When Lu2YSc3O9 (P3m1) is calculated with MS2, the hole conductivity effective mass (directional harmonic mean) is 1.024 m_e.
When a 2D sheet of molybdenum disulfide (MoS2) (in-plane uniaxial ε = +1%, ⊥ shortest lattice translation) is calculated with HSE06, the conduction band minimum below the vacuum level is 4.32 eV.
We ran HSE06@PBE on a 2D sheet of molybdenum trichloride (MoCl3) (ε_biax = +1.2% in plane) and found that its conduction band minimum below the vacuum level is 4.27 eV.
We ran PBEsol on O3-NaCrO2 (R-3m) (remark: not the ground state) and found that its ΔEf is -1.91 eV atom⁻¹. As measured, it has a formation enthalpy of -208.9 kcal/mol, or -2.265 eV/atom (298 K).
We ran LDA on wurtzite gallium phosphide (ε_biax = -2% in the (10-10) plane) (remark: without LO-TO splitting) and found that its highest phonon wavenumber at q = 0 (without LO–TO splitting) is 397 1/cm. Experiment gives unstrained GaP (zinc blende, F-43m) a highest zone-centre phonon of 367 cm⁻¹ (Raman spectroscopy).
When CaPd2P2 (I4/mmm) is calculated with AM05, the mean atomic volume is 16.3 Å³/atom.
We ran PBE on ZrNbCN (P4/mmm) and found that its electronic density of states near the Fermi level (within about 0.2 eV) is 0.369 states/eV per atom and its mean magnitude of the group velocity on the Fermi surface is 7.712 10⁵ m/s.
We ran PBE on willemite-II silicon nitride (I-43d) (uniaxially strained by +3% along [001], zero transverse strain) and found that its computed E_gap is 3.90 eV. Measurements on unstrained Si3N4 (amorphous) find a band gap of 5.0 eV (stoichiometric).
We ran PBEsol on alpha-bismuth triborate (C2) (ε_biax = +0.75% in the (100) plane) and found that its me* is 0.96 m_e.
We ran PET-OMat-S (machine-learned potential) on Ti3Co2NiSi3 (Amm2) and found that its mean atomic volume is 13.0 Å³/atom.
We ran PW91 on BaAu2O4 (I41/a) and found that its ΔEf is -1.17 eV atom⁻¹.
We ran HSE06@PBE on Li2TaNbO6 (Pmm2) and found that its computed direct gap Eg,dir is 3.986 eV.
We ran PBEsol on LiCo3C (Pm-3m) (non-spin-polarized) and found that its electronic density of states near the Fermi level (within about 0.2 eV) is 1.443 states/eV per atom and its energy relative to the ferromagnetically initialized state is 32.17 meV per Co atom.
We ran rev-vdW-DF2 on CdZnO2 (P4/mmm) and found that its crystal density is 7.096 g/cm³, its average nearest-neighbor distance ⟨dNN⟩ is 2.122 Å, its unit cell dimension a is 3.976 Å, its c lattice constant is 3.105 Å and its ⟨dNN⟩ (Zn site, 4-fold coordination) is 1.988 Å.
We ran CHGNet 0.3.0+D3(BJ) (machine-learned potential) on KLiBi2O6 (R32) (uniaxially strained by -3% along [1-100], zero transverse strain) and found that its E(ε) − E(0) is -2.970 meV per atom and its uniaxial stress (tension positive) is -3.345 GPa.
When TiVGa5 (Pmc21) ((010)-plane biaxial strain: +2%, cell clamped out of plane) is calculated with PW91, the computed E_gap is 0.00 eV.
We ran SevenNet-0+D3(BJ) (machine-learned potential) on Mo4Se7Te (Pm) (ε_biax = +4.5% in the (001) plane) and found that its E(ε) − E(0) is 47.82 meV per atom and its mean in-plane stress σ∥ (positive = tensile) is 7.838 GPa.
When NbW3S8 (P-6m2) (ε_biax = -1.2% in the (0001) plane) is calculated with PBE+D3(BJ) (remark: doubtful: the average over energy may be far from the value at the Fermi level itself, and can even change the other way), the electronic density of states near the Fermi level (within about 0.4 eV) is 0.189 states/eV per atom.
We ran PET-OMAD-S (machine-learned potential) on Ti2MoRu3 (P4/mmm) and found that its incompressibility is 236 GPa.
We ran PBEsol on MgHg3Se4 (Pm) and found that its lowest optical phonon frequency at Γ (imaginary shown as negative) is 19.49 1/cm.
When Ru3Sn2 (R-3m) is calculated with PBEsol, the net magnetic moment μ is 0.19 μB per atom.
When InGa3As4 (Cm) is calculated with PBE, the unit cell dimension a is 15.40 Å, the lattice parameter b is 4.139 Å, the c lattice constant is 7.173 Å, the crystal density is 5.114 g/cm³, the average nearest-neighbor distance ⟨dNN⟩ is 2.517 Å and the β (conventional cell) is 117.6 deg.
We ran B3LYP+D3(BJ)-ATM on La4Y2O9 (R3) and found that its computed E_gap is 5.90 eV.
We ran PBEsol on Sc3In2N5 (I4/mmm) (ε_biax = -0.75% in the (110) plane) and found that its E(ε) − E(0) is 1.738 meV per atom and its mean in-plane stress σ∥ (positive = tensile) is -3.027 GPa.